Computed values

Crystal	Space group	Case	Method	Remark	Result	measured
Hf2SSeTe2	Cm	neutral Se vacancy, 36-atom cell, from the pure elements	PET-OMAD-S (machine-learned potential)	doubtful: it includes the strain energy of another functional's geometry	E_f 2.66 eV	-
CaH2O2	P-3m1	sheet, 4 layers	r²SCAN+D3(BJ)	-	ionisation energy 5.13 eV	-
Cd2SSe	R-3m	-	PBEsol	doubtful	density of states N(E) averaged over approximately E_F ± 0.4 eV 0.141 states/eV per atom	-
marcasite-type ruthenium diarsenide(100)	-	10.9 Å slab	PBEsol	-	surface energy σ 2.28 J m-2	-
W4Se5Te3	Cm	Ta substituting for W (site 1 of 4), 1 in 8	rVV10	-	theoretical widest band gap in the vicinity of the Fermi level 0.697 eV; theoretical E_LUMO − E_HOMO 0.000 eV	-
Hf5CN4	R-3m, no. 166	neutral B interstitial, pure-element reservoirs, 30-atom supercell	PET-OMAD-S (machine-learned potential)	-	E_f 4.38 eV	-
TiPtSi2	Pmn21, no. 31	-	PBE	-	formation energy from the elements -0.61 eV per atom	-
Al3B2P5(100)	Imm2, no. 44	7.2 Å slab	PBEsol	-	theoretical E_gap 0.91 eV	-
bcc iron	-	neutral lattice vacancy, pure-element reservoirs, 32-atom supercell	MEAM (force field)	-	E_f 1.85 eV	Fe (Im-3m): vacancy formation energy = 1.6 eV
Al5P2As3	I-4m2, no. 119	-	PET-OMat-S (machine-learned potential)	-	C44 53.80 GPa; Poisson's ratio ν_H in the Hill approximation 0.258; empirical-model Hv 6.333 GPa; aggregate compressional wave velocity V_P 6.418 km s⁻¹; polycrystalline transverse sound velocity 3.665 km s⁻¹; Debye temperature from elastic wave velocities 430.0 K	-
cubic SrTiO3	Pm-3m	Nb substituting for Ti, 1 in 8	PBEsol	doubtful: it includes the strain energy of another functional's geometry	substitution energy E_sub 1.17 eV	-
Mg3SeTe2(10-10)	P63mc, no. 186	3.9 Å slab	PBE	-	theoretical lowest direct band-gap energy E_dir 2.639 eV	-
cadmium chloride	R-3m, no. 166	-	PET-OMat-S+D3(BJ) (machine-learned potential)	-	volume per atom 25.2 A^3/atom	volume = 24.94 Å³/atom (diffraction)
half-Heusler TiCoAs	F-43m, no. 216	neutral vacancy on the Ti sublattice, pure-element reservoirs, 24-atom supercell	PBEsol	-	E_f 4.27 eV	-
cristobalite-type BPO4	I-4	Si substituting for P, 1 in 5	PBEsol	-	total spin magnetic moment of the cell 1 μ_B; largest atomic spin magnetic moment 0.119 μ_B	-
HfTiS2Se2	Cm, no. 8	-	PET-OMat-S (machine-learned potential)	doubtful: it includes the strain energy of another functional's geometry	formation energy from the elements -1.30 eV per atom	-